| formula | symmetry | method | modulus of rigidity [GPa] | E [GPa] | lab value |
|---|---|---|---|---|---|
| A-type O3Y2 | P-3m1, trigonal | r²SCAN | 52 | 140 | O3Y2 (Ia-3): shear modulus 66.3 GPa (single crystal, 295 K, Brillouin spectroscopy), Young's modulus 180 GPa (ceramic, 298 K) |
| Bi2S5Te | P21/m, monoclinic | r2SCAN+rVV10 | 10 | 25 | - |
| Pt5ZnAl2 | Cmmm | r²SCAN | 93 | 246 | - |
| BaIrO5 | P-1, triclinic | r²SCAN | 28 | 73 | - |
| Fe3Al2Ge | P63/mmc | r²SCAN | 75 | 192 | - |
| MoGa2 | Fddd | r²SCAN | 67 | 176 | - |
| θ-Al2O3 | C2/m | GGA-PBEsol | 102 | 259 | Al2O3 (R-3c): shear modulus 163 GPa (ceramic, pore-free); Al2O3 (phase not stated): Young's modulus 390 GPa (filament) |
| Sr16V12O39 | P1 | r2SCAN+U | 89 | 222 | - |
| Ni3Pt4 | R3 | r²SCAN | 69 | 187 | - |
| defect chalcopyrite CdAl2Se4 | I-4 | r2SCAN+rVV10 | 21 | 55 | - |
| InTc2Zr3 | P-3m1, trigonal | r2SCAN+rVV10 | 61 | 162 | - |
| HfO4Si | I41/amd, tetragonal | r²SCAN | 114 | 296 | Young's modulus 297 GPa (powder, nanoindentation) |
| Cr3Ir7 | P21/m, monoclinic | r²SCAN | 171 | 421 | - |
| Al5Ge5V2 | Cmcm, orthorhombic | GGA-PBEsol | 68 | 167 | - |
| CsGdMgTe3 | Cmcm, orthorhombic | r²SCAN | 12 | 29 | - |
| HfMoAl6 | P4/mmm | r²SCAN | 98 | 236 | - |
| C3Sc4 | I-43d, cubic | GGA-PBEsol | 76 | 189 | - |
| Er2B4C | Immm | r²SCAN | 139 | 329 | - |
| CuO6Ru2 | P321, trigonal | r²SCAN | 107 | 278 | - |
| Ca2P3Pt7Ti | I-4m2, tetragonal | r²SCAN | 55 | 149 | - |
| pyrite-type NiAs2 | Pa-3 | r²SCAN | 75 | 187 | - |
| MgAl2S4 | Pnma | r2SCAN+rVV10 | 39 | 100 | - |
| Ag5Al | P-62m, hexagonal | r²SCAN | 29 | 80 | - |
| Nb2STe2 | P21/m, monoclinic | r²SCAN | 37 | 94 | - |
| OSc3Zr | Pm-3m, cubic | GGA-PBEsol | 41 | 107 | - |
| CrK2O3 | Cmc21, orthorhombic | r²SCAN | 15 | 41 | - |
| Ca2CuO3 | Immm, orthorhombic | r²SCAN | 71 | 179 | - |
| Ba4O6Zr | R-3c, rhombohedral | r²SCAN | 39 | 101 | - |
| Cu12IrO4(PO4)3 | P1 | r²SCAN | 27 | 73 | - |
| Ag8CoCu8Ge8Hg7S32 | I-4, tetragonal | r²SCAN | 22 | 60 | - |
| Ba4VN4 | P-1 | r2SCAN+rVV10 | 18 | 46 | - |
| Cu3Pd4Si | I4/mmm, tetragonal | r²SCAN | 48 | 133 | - |